Simulation summary

Q: What does DFT-LDA give for triclinic Ge2Bi2Te5 (P1) (P1 order with 61% unlike pairs) (remark: doubtful: it includes the strain energy of another functional's geometry)?
A: The heat of formation is -0.08 eV per atom.
As measured, Ge2Bi2Te5 (P-3m1) has a formation enthalpy of -210 kJ/mol (powder, 298 K, EMF of concentration cells).

Task: estimate the PET-OMat-S (machine-learned potential) result for tetragonal CuNi2Ru3 (P4mm).
Answer: G_VRH 105.4 GPa, Hill Young's modulus EH 272.4 GPa, elastic modulus C11 368.7 GPa, elastic modulus C12 126.0 GPa, elastic modulus C13 178.8 GPa and elastic modulus C33 265.1 GPa

Q: What does v2-sregTM give for USb2 (Pnma)?
A: The density of states within about 0.4 eV of the Fermi energy is 1.067 states/eV per atom, the spin polarization near the Fermi level is 72.85 % and the maximum local spin moment is 2.176 μB.
Measurements on USb2 (P4/nmm) find an ordered moment of 1.88 μB (for U).

Task: estimate the SevenNet-l3i5 (machine-learned potential) result for trigonal Zn2Cu2Sr3As4 (P-3m1).
Answer: G_VRH 28.05 GPa, Hill Young's modulus EH 71.36 GPa, elastic modulus C11 108.7 GPa, elastic modulus C12 37.58 GPa, elastic modulus C13 29.94 GPa and elastic modulus C33 69.95 GPa

Task: estimate the DFT (PBEsol) result for marcasite-type IrN2.
Answer: cell volume per atom 9.1 Å³/atom

Q: What does PET-OMAD-S (machine-learned potential) give for SnIn2GeP4 (Fmm2) (-3% biaxial strain in the (001) plane)?
A: The cell volume per atom is 23.5 Å³/atom.

Task: estimate the PET-OMat-S (machine-learned potential) result for CdAl4SbAs3Se (Pm) (+2.25% biaxial strain in the (100) plane).
Answer: cell volume per atom 26.7 Å³/atom

Q: What does DFT (r2SCAN) give for triclinic Ag6Au2Mn (P-1)?
A: The heat of formation is -0.07 eV per atom.

Task: estimate the DFT (PBEsol) result for Sc5In4Ge (P4/mmm) (+3% biaxial strain in the (110) plane).
Answer: cell volume per atom 21.6 Å³/atom

Q: What does WC give for orthorhombic TiIn2N3 (Cmmm)?
A: The density of states within about 0.4 eV of the Fermi energy is 0.352 states/eV per atom.

Task: estimate the DFT (PBEsol) result for cubic MoBaO3.
Answer: heat of formation -2.52 eV per atom
In experiments on it, the formation enthalpy is -1234 kJ/mol, or -2.558 eV/atom.

Task: estimate the DFT (r2SCAN) result for tetragonal RuFeLaBaO6 (I-4).
Answer: density of states within about 0.2 eV of the Fermi energy 0.220 states/eV per atom, spin polarization near the Fermi level -100 % and maximum local spin moment 3.929 μB

Task: estimate the DFT-LDA result for Fe2Co5Ni (I4/mmm) (-1% uniaxial strain along [001]).
Answer: cell volume per atom 10.1 Å³/atom

Q: What does r²SCAN+D3(BJ) give for bismuthinite (Bi2S3) (Pnma) (-1.5% biaxial strain in the (100) plane)?
A: The cell volume per atom is 24.6 Å³/atom.
In experiments on unstrained Bi2S3 (Pnma), the volume is 24.91 Å³/atom (diffraction).

Task: estimate the BEEF-vdW result for FeCoPd4Ni10 (C2/m) (+1% uniaxial strain along [010]).
Answer: density of states within about 0.4 eV of the Fermi energy 1.230 states/eV per atom, spin polarization near the Fermi level -57.90 % and maximum local spin moment 2.752 μB

Task: estimate the DFT (PBEsol) result for tetragonal TiCu2Ag2S4 (I-42m).
Answer: heat of formation -0.59 eV per atom

Task: estimate the TM result for orthorhombic Pt3Cr (Pmmn) (remark: not the ground state).
Answer: net magnetic moment μ 0.55 μB per atom
Measurements on Pt3Cr (Pm-3m) find a net moment of 0.63 μB/atom (from the magnetisation, on an annealed alloy).

Q: What does DFT (PBEsol) give for cubic VBaO3 (Pm-3m) (remark: doubtful)?
A: The maximum local spin moment is 0.269 μB.

Q: What does HSEsol give for FeIn4 (Im-3m) (remark: doubtful)?
A: The density of states within about 0.2 eV of the Fermi energy is 0.459 states/eV per atom, the G_VRH is 31.74 GPa, the Hill Young's modulus EH is 80.76 GPa, the elastic modulus C11 is 102.9 GPa, the elastic modulus C12 is 37.13 GPa and the elastic modulus C44 is 31.01 GPa.

Task: estimate the PET-OMat-S (machine-learned potential) result for orthorhombic ordered Hf1.5Ti0.5Cu3 (Amm2).
Answer: cell volume per atom 15.4 Å³/atom

Task: estimate the AM05 result for rhombohedral TaLaBa2O6 (R-3) (-0.75% uniaxial strain along [1-100]) (remark: doubtful).
Answer: electron effective mass 0.74 m0

Q: What does DFT (PBEsol) give for rhombohedral PbInAlMgO6 (R3)?
A: The heat of formation is -2.01 eV per atom.

Task: estimate the DFT (r2SCAN) result for orthorhombic AgCu3V6 (Amm2) (-1% biaxial strain in the (100) plane).
Answer: unit-cell parameter a 4.335 angstrom, length of lattice vector b 4.258 angstrom, c 14.08 angstrom, theoretical density 7.720 g/cm³, average nearest-neighbor distance 2.526 angstrom and d_min(Ag–first shell) 2.529 angstrom

Task: estimate the DFT (r2SCAN) result for cubic CdNiMg2 (Fm-3m) (on the lattice of Mg2NiCu).
Answer: average nearest-neighbor distance 2.656 angstrom and average Cd-site bond length (8 nearest neighbors) 2.656 angstrom

Q: What does MVS give for cubic Ga4Mn (Im-3m) (+1% biaxial strain in the (110) plane) (remark: not the ground state)?
A: The calculated energy gap is 0.00 eV.
Experiment gives unstrained Ga4Mn (Im-3m) a band gap of 0 eV (a metal, no gap).

Task: estimate the DFT-LDA result for tetragonal Os2LuGe2 (I4/mmm).
Answer: cell volume per atom 16.7 Å³/atom

Q: What does DFT (r2SCAN) give for monoclinic Au2Cs3I (C2/c)?
A: The cell volume per atom is 52.0 Å³/atom.

Q: What does DFT (r2SCAN) give for cubic Cr5Nb3 (Im-3m)?
A: The heat of formation is 0.27 eV per atom.

Q: What does r²SCAN+D3(BJ) give for CH2ClI (Pna21) (at 4 GPa)?
A: The electron effective mass is 1.12 m0.

Task: estimate the PET-OMAD-S (machine-learned potential) result for cubic AgCu7 (Fm-3m).
Answer: B0 148 GPa

Task: estimate the DFT-LDA result for tetragonal Cu4Cl2IBr (I-4).
Answer: cell volume per atom 20.8 Å³/atom

Q: What does DFT (r2SCAN) give for SrAlB2O6 (R-3) (at 2 GPa)?
A: The ΔV/V is -1.985 %.